- Ca2RuZn6 [P-3m1, #164]: PBEsol calculated band gap 0.00 eV
- HfSeS [P-3m1, #164], superlattice with a 4 + 4 repeat: PET-OMAD-S+D3(BJ) (machine-learned potential) volume 21.3 Å³/atom
- Y2ZnIn [P4/mmm, #123], +2.4% axial strain in the [001] direction: r2SCAN density of states within about 0.2 eV of the Fermi level 0.654 states/eV per atom, mean Fermi velocity 3.731 10⁵ m/s, energy relative to the unstrained cell 2.196 meV/atom, uniaxial stress, positive in tension 1.196 GPa
- AuBiS2 [R-3m, #166], -0.75% (0001) biaxial strain: r2SCAN lowest optical phonon at the zone centre (negative if imaginary) 40.42 cm⁻¹, mean electronic relative permittivity 8.778, long-wavelength refractive index (mean over directions) 2.963
- CsSnCl3 [I4/mcm, #140]: LDA elastic constant C13 21.16 GPa, elastic constant C33 65.67 GPa, elastic constant C44 3.17 GPa, Poisson's ratio (Hill average) 0.384
- Sr2HfO4 [Pbam, #55], -3% (001) biaxial strain: r2SCAN (remark: without LO-TO splitting) highest zone-center phonon 672 cm-1
- PtPbF6 [R-3, #148]: PET-MAD-S 1.6 (machine-learned potential) elastic constant C44 14.89 GPa, Poisson's ratio (Hill average) 0.349, longitudinal speed of sound in a polycrystal 2.168 km/s, transverse speed of sound in a polycrystal 1.043 km/s, elastic Debye temperature 139.3 K
- GaAl3N3As [P3m1], -1.6% biaxial strain in the (0001) plane: HSE06 calculated band gap 0.00 eV
- Ti2MoWGe4Si4 [C222, #21]: HSE03 calculated band gap 0.00 eV
- AgNaCu2Se2 [P-3m1, #164]: PBEsol (remark: without LO-TO splitting) highest zone-center phonon 187 cm-1
- CsLiTe [P4/nmm, #129]: TPSS volume 36.2 Å³/atom
- BiSAt [P21/m], +1.5% uniaxial strain along [100]: rVV10 volume 36.9 Å³/atom
- Mg2PtSn [P4/mmm]: PBEsol formation energy -0.50 eV/atom
- litharge (PbO), +1.5% axial strain in the [001] direction: HSE06 calculated smallest direct gap 3.217 eV [observed: unstrained PbO (P4/nmm): smallest direct gap 2.84 eV (300 K, optical absorption)]
- Hf2TaIrO8 [Cmm2, #35]: DSH calculated band gap 3.19 eV
- Cd4Hg2S3TeSe2 [Cm, #8], -2.4% (001) biaxial strain: r2SCAN (remark: doubtful: the gap is so narrow that the bands may be crossed or inverted) calculated smallest direct gap 0.134 eV
- CV2 [P-3m1, #164]: r2SCAN density of states within about 0.4 eV of the Fermi level 0.526 states/eV per atom, Drude plasma energy (mean over directions) 2.738 eV, Drude plasma energy (in the basal plane) 2.659 eV, Drude plasma energy (along c) 2.888 eV, resistivity times mean free path, ρλ (mean over directions) 22.07 10⁻¹⁶ Ω m², resistivity times mean free path, ρλ (in the basal plane) 23.26 10⁻¹⁶ Ω m²
- Ir2Si [Fm-3m, #225]: r2SCAN (remark: without LO-TO splitting) highest zone-center phonon 388 cm-1
- CsKIn2O2 [Cm, #8], shear strain of +3.6% between the [001] and [010] directions: PET-OMat-S (machine-learned potential) (remark: without LO-TO splitting) highest zone-center phonon 362 cm-1
- RbLaSeTe [R3m], on the lattice of CsLaSeTe: HSE06 calculated band gap 2.48 eV
- In4AlAs5 [R3m, #160]: PET-OMAD-S (machine-learned potential) bulk modulus 55 GPa
- Sr3Mg3N2Sb2 [Fmmm]: r2SCAN volume 22.3 Å³/atom
- VAg4 [Fmmm]: SevenNet-0 (machine-learned potential) highest zone-centre vibration of the computed cell 198.8 cm⁻¹
- In5GaAs2P4 [C2]: PET-OMAD-S (machine-learned potential) bulk modulus 62 GPa